Calculated properties

M-type gadolinium tantalate was studied in r²SCAN, where its volume equals 13 Å³/atom. Experimentally, GdTaO4 (P2/c) has a volume of 12.61 Å³/atom (diffraction).
Within GGA-PBEsol, RhFeTi₄ (#123) (uniaxial strain ε = -1.5% along [110]) is found to have a volume of 14 Å³/atom.
MnNiSb2 (P-3m1) was studied in HSE12 (remark: not the ground state), where its volume equals 21 Å³/atom.
BiCrTe₂ (#166) (under 3 GPa) was studied in r²SCAN, where its volume equals 28 Å³/atom.
Within PET-OMat-S (machine-learned potential), Zn₂Ni₄Sc₃ (#12) is found to have a volume of 15 Å³/atom.
Within PBE0-1/3, HgAg₂SiSTe₃ (#8) is found to have a volume of 29 Å³/atom.
Within rev-vdW-DF2, W₂TaS₄Se₂ (#8) is found to have a volume of 19 Å³/atom.
Within GGA-PBEsol, cubic perovskite LAO is found to have a volume of 11 Å³/atom. In experiments on it, the volume is 11.08 Å³/atom (diffraction).
InAl4AsPSb3 (P1) was studied in PET-OMAD-S+D3(BJ) (machine-learned potential), where its volume equals 26 Å³/atom.
Y2P (P4/nmm) was studied in HSE, where its volume equals 23 Å³/atom.
In4P2BiSb (Pmm2) (-0.5% uniaxial strain along [100]) was studied in r²SCAN, where its volume equals 31 Å³/atom.
Within HSE, AlPb₃La₁₂ (#123) is found to have a volume of 33 Å³/atom.
PdSrBr₆ (#148) (uniaxial strain ε = +2% along [1-100]) was studied in GGA-PBEsol, where its volume equals 29 Å³/atom.
NiGeO₃ (#148) (ordered, space group R-3, 25% unlike pairs) was studied in GGA-PBEsol, where its volume equals 10 Å³/atom.
Pt₃Co₄Mn₃ (#156) was studied in MACE-MPA-0 (machine-learned potential), where its volume equals 13 Å³/atom.
Within r²SCAN, Ga₄Zr₄TiHf (#83) is found to have a volume of 19 Å³/atom.
Within r²SCAN, Lu₆TeO₁₂ (#148) is found to have a volume of 13 Å³/atom.
Within AFQMC, NaNbO3 (Pm-3m) (at 8 GPa) is found to have a volume of 12 Å³/atom. In experiments on NaNbO3 (Pm-3m) at ambient pressure, the volume is 12.24 Å³/atom (diffraction).
AlGaBAs₂P (#1) (ordered, space group P1, 56% unlike pairs) was studied in PET-OMat-S+D3(BJ) (machine-learned potential), where its volume equals 19 Å³/atom.
Within GGA-PBEsol, Ni₃PtGe₂ (#187) is found to have a volume of 13 Å³/atom.
SnPtTi (#194) was studied in MS-B86bl, where its volume equals 17 Å³/atom. In experiments on SnPtTi (F-43m), the volume is 19.48 Å³/atom (diffraction).
hexagonal Mg2Ni (P6222) was studied in EAM (force field) (remark: doubtful: it relaxed to a cell whose proportions differ from the given one's by over 8%), where its volume equals 19 Å³/atom. Measurements on it find a volume of 17.25 Å³/atom (diffraction).
alpha-NiS (P63/mmc) (-2.25% biaxial strain in the (0001) plane) was studied in GGA-PBEsol, where its volume equals 12 Å³/atom. Experiment gives unstrained NiS (P63/mmc) a volume of 13.60 Å³/atom (diffraction).
AgSbSe (#62) (uniaxial strain ε = +0.8% along [001]) was studied in HSE, where its volume equals 30 Å³/atom.